Simulation summary

In experiments on unstrained LuVO4 (zircon type, I41/amd), a = 7.024, c = 6.232 Å and the density is 6.23 g/cm³.
Task: estimate the HSE06 result for zircon-type LuVO4 (I41/amd) (+3% biaxial strain in the (001) plane).
Answer: cell length a 7.265 Å, unit cell dimension c 6.132 Å, ρ 5.950 g/cm^3, ⟨dNN⟩ 1.813 Å, minimum first-shell distance around O 1.704 Å and distance from O to its farthest first-shell neighbor 1.704 Å

Q: What does r2SCAN give for tetragonal Pd5PbAs (P4/mmm)?
A: The cell length a is 4.042 Å, the unit cell dimension c is 7.208 Å, the ρ is 11.48 g/cm^3, the ⟨dNN⟩ is 2.606 Å, the minimum first-shell distance around As is 2.504 Å and the distance from As to its farthest first-shell neighbor is 2.504 Å.

Task: estimate the PBEsol result for rhombohedral MnPd2Al4 (R-3m) (no spin).
Answer: cell length a 4.182 Å, unit cell dimension c 20.29 Å, ρ 6.091 g/cm^3 and ⟨dNN⟩ 2.540 Å

Experiment gives ThN (Fm-3m) a = 5.159 Å (NaCl type, 298 K, melted, up to 1.2% oxygen impurity, Debye-Scherrer X-ray diffraction) and a density of 11.9 g/cm³.
Q: What does r2SCAN give for rocksalt ThN (Fm-3m)?
A: The cell length a is 5.169 Å, the ρ is 11.83 g/cm^3 and the ⟨dNN⟩ is 2.585 Å.

Task: estimate the PBEsol result for RuCo2GeSi2 (Amm2).
Answer: cell length a 2.857 Å, cell length b 4.039 Å, unit cell dimension c 12.12 Å, ρ 8.254 g/cm^3, ⟨dNN⟩ 2.438 Å and minimum first-shell distance around Si 2.407 Å

Task: estimate the PBEsol result for monoclinic MnPdSb4 (P2/m) (spins 90° spiral).
Answer: cell length a 5.807 Å, cell length b 3.345 Å, unit cell dimension c 6.620 Å, ρ 8.375 g/cm^3 and ⟨dNN⟩ 2.579 Å

Q: What does r2SCAN give for rhombohedral Mo2ZnC (R-3m)?
A: The cell length a is 3.028 Å, the unit cell dimension c is 20.08 Å, the ρ is 8.414 g/cm^3 and the ⟨dNN⟩ is 2.273 Å.

Q: What does r2SCAN give for monoclinic YSc2AlN4 (C2/m) (+2% biaxial strain in the (010) plane)?
A: The cell length a is 10.79 Å, the cell length b is 3.159 Å, the unit cell dimension c is 5.688 Å, the ρ is 4.547 g/cm^3, the ⟨dNN⟩ is 2.202 Å and the minimum first-shell distance around Sc is 2.188 Å.

Q: What does r2SCAN give for rhombohedral SrBiFeNbO6 (R3) (-0.75% biaxial strain in the (0001) plane)?
A: The cell length a is 5.728 Å, the unit cell dimension c is 13.79 Å, the ρ is 6.883 g/cm^3, the ⟨dNN⟩ is 2.058 Å, the minimum first-shell distance around O is 1.899 Å and the distance from O to its farthest first-shell neighbor is 2.179 Å.

Task: estimate the HSE06 result for rhombohedral Al7Sb5As2 (R3m).
Answer: cell length a 4.264 Å, unit cell dimension c 73.20 Å, ρ 4.094 g/cm^3, ⟨dNN⟩ 2.582 Å, minimum first-shell distance around Sb 2.635 Å and distance from Sb to its farthest first-shell neighbor 2.667 Å

When unstrained Ba3Nb2O8 (R-3m) is measured, a = 6.048, c = 21.289 Å (diffraction).
Q: What does r2SCAN give for palmierite-type Ba3Nb2O8 (R-3m) (+0.5% biaxial strain in the (0001) plane)?
A: The cell length a is 6.090 Å, the unit cell dimension c is 21.28 Å, the ρ is 5.290 g/cm^3, the ⟨dNN⟩ is 2.030 Å, the minimum first-shell distance around Ba is 2.564 Å and the distance from Ba to its farthest first-shell neighbor is 2.784 Å.

Task: estimate the HSE06+D3 result for trigonal Ga5Al3Se5S3 (P3m1) (+1.5% uniaxial strain along [1-100]).
Answer: cell length a 3.721 Å, unit cell dimension c 32.56 Å, ρ 3.951 g/cm^3, ⟨dNN⟩ 2.405 Å, minimum first-shell distance around Ga 2.359 Å and distance from Ga to its farthest first-shell neighbor 2.496 Å

Task: estimate the r2SCAN result for rhombohedral FeZnPb2O6 (R3) (+3% uniaxial strain along [0001]).
Answer: cell length a 5.425 Å, unit cell dimension c 14.92 Å, ρ 8.274 g/cm^3, ⟨dNN⟩ 1.977 Å, minimum first-shell distance around O 1.869 Å and distance from O to its farthest first-shell neighbor 2.477 Å

Q: What does r2SCAN give for trigonal Hf6PtSn (P-3)?
A: The cell length a is 7.718 Å, the unit cell dimension c is 9.499 Å, the ρ is 14.08 g/cm^3 and the ⟨dNN⟩ is 2.792 Å.

Q: What does r2SCAN give for CuScSeTe (R3m) (-3% uniaxial strain along [11-20])?
A: The cell length a is 4.357 Å, the unit cell dimension c is 20.07 Å, the ρ is 4.867 g/cm^3, the ⟨dNN⟩ is 2.567 Å, the minimum first-shell distance around Se is 2.542 Å and the distance from Se to its farthest first-shell neighbor is 2.643 Å.

Q: What does r2SCAN give for tetragonal SnZn4Se5 (I4/mmm)?
A: The cell length a is 3.894 Å, the unit cell dimension c is 27.04 Å, the ρ is 6.280 g/cm^3, the ⟨dNN⟩ is 2.619 Å, the minimum first-shell distance around Sn is 2.753 Å and the distance from Sn to its farthest first-shell neighbor is 2.849 Å.